Simulation summary

1. WRuB4 (P-6m2), Hf substituting for W, 1 in 4: SCAN (remark: doubtful: it includes the strain energy of another functional's geometry) energy of substitution 0.9 eV
2. Zn2Cd3S2Se3(11-20) (R3m, no. 160), t_film = 6.1 Å: r2SCAN+D3(BJ) (remark: doubtful: it includes the strain energy of another functional's geometry) surface energy γ 0.5 J/m2
3. Ga6In3As8Te (R3m, no. 160), dopants far apart: r²SCAN lattice parameter a 12.51 Å, unit-cell parameter c 20.47 Å, closest separation of the Te atom pair 6.804 Å
4. V2NiSe6 (C2/m, no. 12), Se-site S (site 2 of 3), 1/18 substitution: r2SCAN+D3(BJ) energy of substitution -0.4 eV
5. RhTa(101) (P4/mmm, no. 123), t_film = 13.7 Å: HSE (remark: doubtful: it includes the strain energy of another functional's geometry) surface energy γ 2.4 J/m2
6. Sn3Pb3SeTe5(110) (P2/m, no. 10), t_film = 11.6 Å: LDA valence band maximum below the vacuum level 4.6 eV
7. Cu2NiBa(11-20) (R3m, no. 160), t_film = 8.3 Å: GGA-PBEsol workfunction 3.0 eV
8. FeCaSbO5 (C2/c, no. 15), Fe-site Ni, 1/4 substitution: HSE lattice parameter a 6.792 Å, cell parameter along the b axis 9.155 Å, unit-cell parameter c 7.362 Å, average bond length at the dopant site (4 nearest neighbors) 1.834 Å, volumetric strain based on volume per atom -0.692 %
9. Ti6GaC (R-3), (11-20) surface, 7.7 Å film: HSE electronic density of states near the Fermi level (within about 0.2 eV) 0.725 states/eV per atom
10. Zn4Ag3MgBa2 (P-4m2, no. 115), neutral Ag-on-Zn antisite (site 2 of 3), 30-atom supercell, elemental reference states: SOGGA (remark: doubtful: it includes the strain energy of another functional's geometry) E_form 0.0 eV
11. ZrHf5C3N3 (P3m1, no. 156), neutral C-on-N antisite (site 2 of 3), cell size N_atoms = 36: r2SCAN+SOC electronic density of states near the Fermi level (within about 0.4 eV) 0.200 states/eV per atom
12. K2OsBr6 (C2/m), (001) surface, 17.8 Å film: HSE maximum local spin moment 1.477 Bohr magnetons
13. Mg2HgZnS4 (I-42m): SCAN+rVV10 electron effective mass m* 0.22 m0
14. In5P2As2Sb (Cm), (010) surface, 4.3 Å film: r²SCAN valence band maximum below the vacuum level 5.4 eV
15. LaFeAl2O6 (R3), F substituting for O (site 1 of 2), 4.17% F: GGA-PBEsol (remark: not the ground state) net spin magnetisation per cell 19 Bohr magnetons, maximum local spin moment 3.812 Bohr magnetons
16. Mo2Ta5, (001) thin film, thickness ≈ 14 Å, indexed as {310} in the underlying cubic cell: LDA electronic density of states near the Fermi level (within about 0.2 eV) 0.849 states/eV per atom
17. hexagonal β-CuCNS, Cu-site Al, 1/18 substitution: r2SCAN+D3(BJ) net spin magnetisation per cell 2 Bohr magnetons, maximum local spin moment 0.067 Bohr magnetons
18. Sr2IrO3 (Immm), (100) surface, 5.5 Å film: r²SCAN electronic density of states near the Fermi level (within about 0.2 eV) 0.577 states/eV per atom
19. Hg4Cd4S5Te3 (Pm, no. 6): HSE theoretical HOMO-LUMO gap 0.086 eV
20. WSc2Ba3O9 (P-3m1, no. 164), neutral Sc interstitial, 30-atom supercell, elemental reference states: LDA (remark: doubtful: it includes the strain energy of another functional's geometry) E_form 2.3 eV
21. MgScPt (Pnma), (001) surface, 4.1 Å film: LDA workfunction 3.1 eV
22. V2OF4 (P-1), Ti substituting for V, 1 in 8: WC net spin magnetisation per cell 15 Bohr magnetons, maximum local spin moment 2.506 Bohr magnetons
23. orthorhombic inverse perovskite Sr3SiO(001), t_film = 14.1 Å: r²SCAN surface energy γ 0.6 J/m2
24. powellite (MoCaO4), Ca-site Pd, 1/4 substitution: r²SCAN theoretical largest spacing between adjacent energy levels near the Fermi level 1.699 eV, theoretical HOMO-LUMO gap 1.699 eV [lab value: undoped MoCaO4 (I41/a): band gap = 3.87 eV (powder, optical band gap)]
25. NiIr2La2 (C2/m, no. 12), Ir-site Co, 1/12 substitution: BEEF-vdW (remark: doubtful: it includes the strain energy of another functional's geometry) energy of substitution 1.2 eV
26. In6Ti5 (Immm, no. 71): r²SCAN lattice parameter a 4.550 Å, cell parameter along the b axis 7.219 Å, unit-cell parameter c 13.31 Å
27. CuMgAs(10-10) (P63mc, no. 186), t_film = 7.1 Å: r2SCAN+rVV10 valence band maximum below the vacuum level 4.5 eV
28. Bi2AuY (P4/nmm, no. 129): optB86b-vdW electronic density of states near the Fermi level (within about 0.2 eV) 0.405 states/eV per atom
29. ReRb2Cl6 (Fm-3m, no. 225), neutral Cl monovacancy, 36-atom supercell, elemental reference states: r²SCAN (remark: not the ground state) E_form 3.0 eV
30. Co3MoSi5 (I-4m2, no. 119), neutral Mo-on-Si antisite (site 3 of 3), cell size N_atoms = 36: LDA electronic density of states near the Fermi level (within about 0.4 eV) 0.318 states/eV per atom
31. CuAu14Mg (P4/mmm, no. 123), Au-site Zn (site 4 of 5), 1/28 substitution: r²SCAN electronic density of states near the Fermi level (within about 0.4 eV) 0.284 states/eV per atom
32. AuSbOS (P21, no. 4): HSE lattice parameter a 5.885 Å, cell parameter along the b axis 5.412 Å, unit-cell parameter c 12.23 Å